We ran HSEsol on Al₂InN₄Sc in #6 and found that its theoretical band gap E_g is 3.2 eV.

When gallium on the silicon site in ordered Sn₁.₅Si₁.₅N₄ in #174 (1 of 6 replaced) is calculated with DFT (r2SCAN), the length of lattice vector a is 8.314 Å, the cell length c is 3.173 Å, the mean dopant–neighbour distance over the 4 closest atoms is 1.922 Å and the change in cell volume per atom is 2.455 %.

When a (100) slab of magnesium metagermanate (MgGeO₃) in #12 (thickness t = 12.4 Å) is calculated with RPBE, the theoretical minimum vertical band gap is 2.647 eV. Experiment gives bulk MgGeO3 (Pbca) an optical gap of 5.68 eV (polycrystal, 295 K, diffuse reflectance).

When a two-dimensional crystal of 1T-stannic sulfide (1 monolayer) is calculated with PET-OMat-S+D3(BJ) (machine-learned potential), the E_f is -0.5 eV atom⁻¹.

When BiSbSeTe2 in R3m is calculated with SevenNet-l3i5+D3(BJ) (machine-learned potential), the arithmetic mean of the Voigt and Reuss shear moduli is 16.05 GPa, the Young's modulus (Voigt–Reuss–Hill average) is 41.80 GPa, the C11 is 64.87 GPa, the C12 is 25.60 GPa, the C13 is 26.87 GPa and the C33 is 38.48 GPa.

When a (100) slab of ordered Zr₀.₅Ti₀.₅O₂ in #51 (thickness t = 5.8 Å) is calculated with DFT-PBEsol, the electron affinity (EA) is 4.2 eV.

When a neutral Se-on-In antisite (site 3 of 4) in In4TeSe2S in P3m1 (32-atom cell, from the pure elements) is calculated with SevenNet-l3i5+D3(BJ) (machine-learned potential), the formation energy is 0.9 eV.

We ran DFT (r2SCAN) on perovskite BaZrS3 in Pnma (remark: doubtful) and found that its harmonic average of the effective mass of holes over crystal directions is 0.406 m_0.

When a sheet of InGaSeTe is calculated with rSCAN (remark: doubtful), the electron affinity (EA) is 3.8 eV.

When a (100) slab of As₂Ga₃Sb in #119 (thickness t = 8.4 Å) is calculated with DFT-PBE, the E_surf is 0.5 J m-2.

We ran DFT-PBE on a (0001) slab of rhenium (Re) in #194 (thickness t = 4.5 Å) and found that its electronic density of states near the Fermi level (within about 0.2 eV) is 0.948 states/eV per atom.

When a two-dimensional crystal of GaNbS₂Se₂ in #6 (1 monolayer) is calculated with HSE03, the theoretical band gap E_g is 0.5 eV.